Crystal  Space group  Case  experiment  Method  Remark  Result
hafnium silicide (HfSi₂)  Fm-3m  -  HfSi2 (Cmcm): volume 16.23 Å³/atom (diffraction)  SCAN  -  volume 19.9 Å³ per atom
Na₂TeO₃  Pma2  +1.5% strain along [100], no Poisson relaxation  -  HSE06@PBE  -  calculated band gap 3.67 eV
lithium gallium sulfide (LiGaS₂)  P-3m1  ε_biax = -3% in the (0001) plane  -  PET-OMAD-S+D3(BJ) (machine-learned potential)  -  energy relative to the unstrained cell 19.23 meV/atom; mean in-plane stress, positive in tension -7.045 GPa
Al₅In₂PAs₆  Cm  -  -  r²SCAN  -  lattice constant a 13.49 Å; lattice constant b 4.074 Å; lattice constant c 12.26 Å; density 4.187 g/cm³; mean distance to the nearest neighbour 2.459 Å; β of the conventional cell 95.76 °
sodium magnesium selenide (Na₂MgSe₂)  Ibam  under uniaxial strain of -2.4% in the [001] direction  -  GGA-PBEsol  -  volume 24.7 Å³ per atom
NaBi₂ intermetallic  Fd-3m  -  -  r²SCAN+rVV10  doubtful: the k-mesh, or the interpolation on it, may be too coarse  density of states within about 0.2 eV of the Fermi level 0.581 states/eV per atom
Mg3As2  Pn-3m  +2.4% biaxial strain in the (001) plane, other dimensions held  unstrained Mg3As2 (cubic, Ia-3): band gap 2.6 eV  PBE0  -  calculated band gap 1.81 eV
GaTlPAs  Pmm2  -  -  GGA-PBE  -  energy of formation -0.09 eV per atom
scandium yttrium aluminum oxide (ScYAl₂O₆)  P-3m1  ε_biax = +0.8% in the (11-20) plane  -  GGA-PBEsol  -  lattice constant a 3.344 Å; lattice constant c 11.54 Å; density 4.250 g/cm³; mean distance to the nearest neighbour 1.929 Å; shortest distance from O to its first shell of neighbours 1.844 Å; longest distance from O to its first shell of neighbours 1.931 Å
PbCdF4  P4/mmm  +3% uniaxial strain along [110], other dimensions held  -  GGA-PBE  -  mean distance to the nearest neighbour 2.470 Å; shortest distance from Cd to its first shell of neighbours 2.450 Å; longest distance from Cd to its first shell of neighbours 2.450 Å
ScSb₃Se₄Te₂  -  2D sheet  -  GGA-PBE  doubtful  ionization potential 5.12 eV
magnesium zinc oxide (MgZnO₂)  P-4m2  -  -  rigid-ion Morse (force field)  -  lowest optical phonon at the zone centre (negative if imaginary) 198.2 cm⁻¹
BaPbN2C2S2Cl2  Pm  -  -  LDA  -  mean electron mass 0.78 electron masses
magnesium yttrium germanide (MgY₂Ge₂)  P4/mbm  ε_biax = -1.5% in the (100) plane  -  GGA-PBEsol  -  volume 21.3 Å³ per atom
PtNiGeSi  Pmn21  +3% uniaxial strain along [010]  -  GGA-PBE  -  volume 14.7 Å³ per atom
titanium tungsten carbide (Ti₄WC₅)  R-3m  -  -  GGA-PBE  -  density of states within about 0.2 eV of the Fermi level 0.246 states/eV per atom